First-principles data

## A15 V3Ir (Pm-3n), [001], [110] shear strain component = +1.5%
DFT (r2SCAN) results
remark: without LO-TO splitting
ω_max(Γ): 345 cm-1

## monteponite (cadmium monoxide), +0.8% equibiaxial strain in (001)
LAK results
volume: 13.8 Å³/atom
expt.: unstrained CdO (Fm-3m): volume = 12.95 Å³/atom (diffraction)

## TiNbCoSi2 (I-4m2)
DFT (PBEsol) results
volume: 14.9 Å³/atom

## HfMoInN (P-3m1)
mBEEF results
theoretical E_gap: 0.00 eV

## CaBiF5 (C2/c)
SOGGA results
E_f: -3.00 eV/atom

## Ru4Al3Ge (P4/mmm)
DFT (PBEsol) results
E_f: -0.56 eV/atom

## Au2Al2SeS3 (P1)
DFT (PBEsol) results
volume: 19.1 Å³/atom

## TaPt (Pmma)
SG4 results
E_f: -0.64 eV/atom

## RbGaGeBrCl5 (P1)
DFT (LDA) results
volume: 27.8 Å³/atom

## In3B2NP4 (R3m)
PET-MAD-S 1.6 (machine-learned potential) results
volume: 17.6 Å³/atom

## CsRb3K2As2 (P3m1)
DFT (r2SCAN) results
remark: without LO-TO splitting
ω_max(Γ): 127 cm-1

## double perovskite NaLa2TaO6
CHGNet 0.3.0 (machine-learned potential) results
volume: 14.2 Å³/atom

## SiGe (Imm2)
PBEsol on HSE06 bands + SOC results
remark: doubtful
direction-averaged μe at room temperature: 4836 cm2/V·s
average electron mobility in the strained plane at room temperature: 4227 cm2/V·s
electron mobility perpendicular to the strained plane at room temperature: 6056 cm2/V·s
hole mobility at room temperature averaged over x, y and z: 1707 cm2/V·s
hole mobility at room temperature averaged over directions in the strained plane: 1332 cm2/V·s
hole mobility perpendicular to the strained plane at room temperature: 2457 cm2/V·s

## Ta2NbB4 (Immm)
SevenNet-l3i5 (machine-learned potential) results
arithmetic mean of the Voigt and Reuss shear moduli: 151.3 GPa
VRH Young's modulus: 384.4 GPa
Voigt-Reuss-Hill Poisson ratio ν_VRH: 0.270
polycrystalline longitudinal sound velocity: 6.529 km s⁻¹
vt (polycrystal): 3.663 km s⁻¹
elastic Debye temperature θD: 554.7 K

## La2Pt4ZnAg3 (C222), +2% equibiaxial strain in (100)
DFT (PBEsol) results
remark: without LO-TO splitting
ω_max(Γ): 188 cm-1

## B2PAs (P-4m2)
TASK results
theoretical smallest direct gap: 1.582 eV

## Cs2SrCdCl6 (Fm-3m), (110) plane strained biaxially by +1.6%, remaining dimensions unchanged
DFT (r2SCAN) results
theoretical smallest direct gap: 4.726 eV

## blue gold (AuIn2), uniaxial strain ∥ [111]: +0.8%
AM05 results
theoretical E_gap: 0.00 eV
expt.: unstrained AuIn2 (Fm-3m): band gap = 0 eV (a metal, no gap)

## Mg3HgSe4 (P-43m)
PET-OMAD-S (machine-learned potential) results
B0: 47 GPa

## AgZn2GaSe4 (I-42m), -2.4% uniaxial strain along [110]
PET-OMat-S+D3(BJ) (machine-learned potential) results
ΔE vs. the undeformed cell: 2.699 meV atom⁻¹
uniaxial stress (+ tensile, − compressive): -1.494 GPa

## LaYAuGe (Amm2)
PET-MAD-S 1.6 (machine-learned potential) results
volume: 26.0 Å³/atom

## anatase-type ZrO2 (I41/amd), +1.2% biaxial strain in the (110) plane
HSE06+BSE results
binding energy of the first direct exciton: 0.533 eV
lowest bright exciton energy: 5.210 eV
n at 589 nm including e–h interaction: 2.152
expt.: unstrained ZrO2 (phase not stated): refractive index = 2.2 (average index)

## NaScS2 (P-3m1)
DFT (PBEsol) results
elastic Debye temperature θD: 426.2 K

## BaSr3Pd4Ag2 (C2)
DFT (PBEsol) results
polycrystalline longitudinal sound velocity: 3.562 km s⁻¹
vt (polycrystal): 1.785 km s⁻¹
elastic Debye temperature θD: 206.4 K

## Mg2Zr2Li (I4/mmm)
PET-OMat-S (machine-learned potential) results
remark: doubtful: it relaxed to a cell whose proportions differ from the given one's by over 8%
c44: 45.66 GPa
Voigt-Reuss-Hill Poisson ratio ν_VRH: 0.286
polycrystalline longitudinal sound velocity: 4.882 km s⁻¹
vt (polycrystal): 2.672 km s⁻¹
elastic Debye temperature θD: 321.4 K

## TaVB4 (Immm)
HISS results
theoretical E_gap: 0.00 eV

## HfS2 (Pa-3)
LDA (VWN) results
theoretical smallest direct gap: 0.533 eV

## Ti3IrCo2 (P4/mmm)
DFT (PBEsol) results
remark: without LO-TO splitting
ω_max(Γ): 294 cm-1

## InAl2P2Sb (Cm)
DFT (LDA) results
remark: doubtful
orientationally averaged effective hole mass (harmonic average): 0.217 m0

## 3R-MoSe2 (R3m), -3% uniaxial strain along [11-20]
HSE06+D3 results
theoretical smallest direct gap: 2.149 eV
ΔE vs. the undeformed cell: 11.55 meV atom⁻¹
uniaxial stress (+ tensile, − compressive): -6.232 GPa
expt.: unstrained MoSe2 (P63/mmc): smallest direct gap = 1.55 eV (single crystal, 300 K, A exciton transition energy, exciton binding not added, piezoreflectance)

## Pt2RhAuZn2 (I4/mmm)
PET-OMAD-S (machine-learned potential) results
vt (polycrystal): 1.810 km s⁻¹
elastic Debye temperature θD: 250.5 K

## Hg3Zn3SeTe5 (P3m1), at 1.5 GPa
DFT (PBEsol) results
volume: 29.3 Å³/atom